Simulation summary

formula & space group & system & method & remark & result & experiment \\
\hline
CdS & P63mc & - & WC & - & hole effective mass m$_h$* harmonically averaged over directions 0.283 m_e & CdS (phase not stated): hole mass = 0.8 m_e (weighted average) \\
CuAlCr$_2$Se$_6$ & R3 & - & DFT (LDA) & - & net magnetization 0.47 Bohr magnetons per atom & - \\
TiAl$_2$ & Cmmm & +0.75% biaxial strain in the (001) plane & DFT (LDA) & - & atomic volume 15.3 Å^3/atom & unstrained TiAl2 (Cmmm): volume = 16.09 Å³/atom (diffraction) \\
Al$_3$B$_4$N$_7$ & Cm & at 6 GPa & r2SCAN+rVV10 & - & atomic volume 9.6 Å^3/atom & - \\
Sr3ZrRuO7 & I4mm & at 4 GPa & DFT-PBEsol & doubtful: a missing or small moment may come from starting with too little spin, or none & electronic DOS in a window of about ±0.4 eV centered on the Fermi energy 0.346 states/eV per atom; spin polarization around the Fermi energy -1.62 %; largest local magnetic moment (spin contribution) 0.208 μ_B & - \\
CoTaO4 & I41md & - & PBE+U & - & unit-cell parameter a 6.604 Å; lattice constant c 6.143 Å & - \\
Eu$_3$Rh$_3$Sb$_4$ & I-43d & - & PBE+U & - & atomic volume 25.1 Å^3/atom & - \\
AgSb3 & Pm-3m & - & DFT (LDA) & - & electronic DOS in a window of about ±0.2 eV centered on the Fermi energy 0.625 states/eV per atom & - \\
Ge2Bi2Te5 & Cm & +2% biaxial strain in the (010) plane & HSE06@PBE & - & calculated minimum direct band gap 0.629 eV & - \\
Ti2PtNiSi4 & Pm & - & DFT-PBE & - & atomic volume 14.9 Å^3/atom & - \\
Pt$_2$In$_3$ & P-3m1 & - & DFT-r2SCAN & doubtful: it includes the strain energy of another functional's geometry & formation energy per atom -0.59 eV/atom & - \\
SiO$_2$ (silica) & Imma & -0.8% biaxial strain in the (100) plane & DFT-r2SCAN & - & electron effective mass m* 0.63 m_e & SiO2 (amorphous): electron mass = 0.5 m_e (film, tunnelling effective mass, thermally grown thin oxide, Fowler-Nordheim tunnelling) \\
Li$_2$ZrWO$_6$ & P4/m & - & DFT-PBEsol & - & calculated energy gap 2.11 eV & - \\
Hf$_2$SnO$_6$ & C2 & - & HSE06@PBE & - & calculated minimum direct band gap 5.363 eV & - \\
MnCo$_3$ & P4/mmm & +2% biaxial strain in the (001) plane & MEAM (force field) & - & E(ε) − E(0) 2.890 meV/atom; ⟨σ$_∥$⟩ (tension positive) 2.256 GPa & - \\
ordered ZrS$_{1.5}$Se$_{0.5}$ & P3m1 & - & SevenNet-l3i5+D3(BJ) (machine-learned potential) & - & G$_H$ 21.35 GPa; VRH Young's modulus 54.24 GPa; elastic stiffness coefficient c$_{11}$ 109.7 GPa; elastic stiffness coefficient c$_{12}$ 34.14 GPa; elastic stiffness coefficient c$_{13}$ 14.92 GPa; elastic stiffness coefficient c$_{33}$ 45.92 GPa & - \\